First-principles data

Formula; Symmetry; System; Functional; Remark; net magnetic moment μ [μ_B/atom]; expt.
AgMnAuAsTe4; I-4; -; DFT-PBEsol; -; 0.5; -
orthorhombic NbIr₂Fe; #63; -; DFT-r2SCAN; -; 0.4; -
tetragonal FePt₆Ni; #123; -; DFT (LDA); -; 0.6; -
monoclinic CoCu₁₁; #12; +4.5% biaxial strain in the (010) plane, other dimensions held; DFT-r2SCAN; -; 0.2; -
monoclinic CoNi₅; #12; -; optB88-vdW; -; 0.8; -
EuNiCd4; Cmcm; -; PBE+U; -; 1.2; -
L12 FePt₃; -; -1.6% biaxial strain in the (001) plane; SCAN+rVV10; not the ground state; 1.1; unstrained FePt3 (disordered, Fm-3m): saturation moment per atom 1 μB (disordered by plastic deformation, 24.9 at.% Fe)
orthorhombic Fe₂PdAl₂B₂; #65; -0.8% biaxial strain in the (001) plane; DFT-r2SCAN; -; 0.4; -
tetragonal Fe₅PtNi₂; #139; -; AM05; -; 1.8; -
cubic CrGa; #221; -; AM05; -; 0.0; -
rhombohedral RbErS₂; #166; at 2 GPa; DFT-r2SCAN; -; 0.8; -
cubic DyAgCu₄; #216; +1% biaxial strain in the (111) plane; DFT-HSE06; doubtful: the cells may be in different spin or electronic states, so their differences needn't come from the stated change; 0.9; unstrained DyAgCu4 (AuBe5 type, F-43m): saturation moment per atom 1.47 μB (polycrystal, 4.2 K, extrapolated to infinite field, Faraday magnetization)
breathing pyrochlore CuInCr₄Se₈; -; spins up-up-down-down; HSE12s; -; 0.0; -
ZrVS4; P-3m1; -; DFT (LDA); -; 0.2; -
tetragonal Heusler Rh₂CoSb; -; -; DFT-r2SCAN; -; 0.6; saturation moment per atom 0.65 μB (tetragonal D0_22 Heusler, single crystal, 2 K, magnetometry)
cubic FeCo₂Zn; #225; -; SCAN; -; 1.4; -